Computed values

PET-MAD-S 1.6 (machine-learned potential) run on CdTl₂GeS₄ (space group I4̄2m, #121) finished: B0 = 30 GPa
PET-MAD-S 1.6 (machine-learned potential) run on Hf₅Te₄ (space group I4/m, #87) finished: formation energy = -0.72 eV/atom
PET-OMat-S (machine-learned potential) run on PdRu₄Si₅(110) surface (space group P4/mmm, #123), t_film = 8.2 Å finished: surface formation energy = 1.16 J m⁻²
HISS run on scheelite-type scandium vanadate(001) surface (space group I4₁/a, #88), t_film = 5.3 Å finished: calculated Eg (direct) = 5.510 eV [experiment: bulk ScVO4 (I41/amd): optical gap = 3.49 eV (77 K, lowest band of the luminescence excitation spectrum)]
HISS run on Mo₃YLiO₈ (space group P3m1, #156), neutral missing Mo atom (v_{Mo}), 26-atom simulation cell finished: calculated maximum gap around the Fermi energy = 2.166 eV, calculated energy gap between occupied and unoccupied states = 2.166 eV
PBEsol run on YFeB (space group P4/nmm) finished: formation energy = -0.43 eV/atom
r2SCAN run on Hg₂Cd₃SeTe₄(100) surface (space group Imm2, #44), t_film = 6.8 Å finished: EA = 3.99 eV
PBEsol run on RhPSe (space group P2₁3, #198) finished: formation energy = -0.70 eV/atom
PBEsol+DMFT run on Bi₂Pt₇CaP₂ (space group I4/mmm, #139), Co substituting for Pt (Co_{Pt}) (12-fold site), 1/14 substitution finished: largest screened d-shell local moment in the paramagnetic phase = 1.801 μB, maximum instantaneous local moment of a d shell = 1.918 μB
r2SCAN run on BiIr₂O₆(112̄0) surface (space group P3̄1m, #162), t_film = 7.9 Å (remark: not the ground state) finished: work function Φ = 5.74 eV
optB88-vdW run on IrRhAl4 (space group C2/m), (010) surface, 5.4 Å film (remark: doubtful: it includes the strain energy of another functional's geometry) finished: surface formation energy = 2.21 J m⁻²
HSE06 run on Al₃GaAs₄ (space group Cm, #8), B substituting for Ga (B_{Ga}) (site 1 of 2), 1/4 substitution (remark: doubtful: it includes the strain energy of another functional's geometry) finished: substitution energy E_sub = 1.93 eV
HSE06 run on ZnBe₂Te₃(010) surface (space group Cc, #9), t_film = 18.3 Å finished: EA = 3.12 eV
r2SCAN run on GaAuZr₆ (space group Pm3̄, #200), neutral Zr-on-Au antisite defect (Zr_{Au}), 32-atom simulation cell finished: mean radial displacement of the defect's first coordination shell (positive outward) = 0.024 Å, maximum host-atom displacement = 0.056 Å
HISS run on Ga₅Zn₃ (space group R3̄m, #166) (remark: doubtful) finished: density of electronic states g(E) within roughly 0.4 eV on either side of the Fermi level = 0.305 states/eV per atom
r2SCAN run on NiRu₂GeSi₂(110) surface (space group P4/mmm, #123), t_film = 8.4 Å finished: mean nearest-neighbour (NN) spacing = 2.441 Å, film thickness (nucleus to nucleus) = 7.031 Å, separation of the closest pair of atoms = 2.353 Å
r2SCAN+rVV10 run on Ga₄In₈Sb₅P₇ (space group C2, #5) finished: cell volume per atom = 27.0 Å³ per atom
revTPSS run on Zr3Nb3Au2 (space group R32) finished: calculated electronic band gap = 0.00 eV
SevenNet-l3i5 (machine-learned potential) run on HgMgI₂ (space group R3̄m, #166) (remark: doubtful: it relaxed to a cell whose proportions differ from the given one's by over 8%; without LO-TO splitting) finished: highest optical phonon frequency at Γ = 233 cm⁻¹
r2SCAN+SOC run on TaTiC₂ (space group R3̄m, #166), Mo substituting for Ti (Mo_{Ti}) (site 2 of 3), 8.33% Mo doping finished: density of electronic states g(E) within roughly 0.4 eV on either side of the Fermi level = 0.284 states/eV per atom
r2SCAN run on WY₃O₇ (space group C222₁, #20), neutral missing O atom (v_{O}) (site 2 of 5), 44-atom simulation cell finished: mean radial displacement of the defect's first coordination shell (positive outward) = -0.547 Å, maximum host-atom displacement = 0.576 Å
HSE06 run on Ga₂Zn₃Se₆ (space group R3, #146), neutral missing Ga atom (v_{Ga}) (site 1 of 2), 44-atom simulation cell finished: calculated maximum gap around the Fermi energy = 1.645 eV, calculated energy gap between occupied and unoccupied states = 0.146 eV, net spin magnetic moment per cell = 3 μB, highest spin magnetic moment among all atomic sites = 0.466 μB
N12 run on CsCl-type IrYb(110) surface, t_film = 6.9 Å (remark: doubtful) finished: density of electronic states g(E) within roughly 0.2 eV on either side of the Fermi level = 1.113 states/eV per atom
r2SCAN run on Os₂YSi₂ (space group I4/mmm, #139) finished: formation energy = -0.79 eV/atom
LDA run on Y4RhAl (space group F-43m), Au substituting for Rh, 1 in 4 (remark: doubtful: it includes the strain energy of another functional's geometry) finished: substitution energy E_sub = 0.23 eV
rVV10 run on PtSn₃S₄Se₄ (space group Pm, #6), Sb substituting for Sn (Sb_{Sn}) (next to 3 S and 3 Se), 1/6 substitution finished: calculated maximum gap around the Fermi energy = 0.268 eV, calculated energy gap between occupied and unoccupied states = 0.000 eV
HSE06 run on NbTa₂HfN₄ (space group P3m1, #156), neutral missing Ta atom (v_{Ta}) (site 2 of 2), 32-atom cell, chemical potentials of the pure elements (remark: doubtful: it includes the strain energy of another functional's geometry) finished: E_form = 2.53 eV
PBEsol run on Cs3RbCd2Pb2 (space group Pm), Tl substituting for Pb (site 2 of 2), 1 in 8 finished: substitution energy E_sub = 0.67 eV
optB86b-vdW run on NbMo₂TiSe₈ (space group Pmm2, #25), Te substituting for Se (Te_{Se}) (next to 1 Mo and 2 Ti), 1/16 substitution finished: density of electronic states g(E) within roughly 0.4 eV on either side of the Fermi level = 0.638 states/eV per atom
r2SCAN run on ZnTi₄N₃ (space group P6₃/mmc, #194), C substituting for N (C_{N}) (site 2 of 2), 16.7% C doping finished: density of electronic states g(E) within roughly 0.4 eV on either side of the Fermi level = 0.475 states/eV per atom
EAM (force field) run on WCu4Al3 (space group P4/mmm), (110) surface, 7.8 Å film finished: surface formation energy = 1.60 J m⁻²
LAK run on B₃N₂As(100) surface (space group I4̄m2, #119), t_film = 4.2 Å (remark: doubtful: it includes the strain energy of another functional's geometry) finished: surface formation energy = 0.89 J m⁻²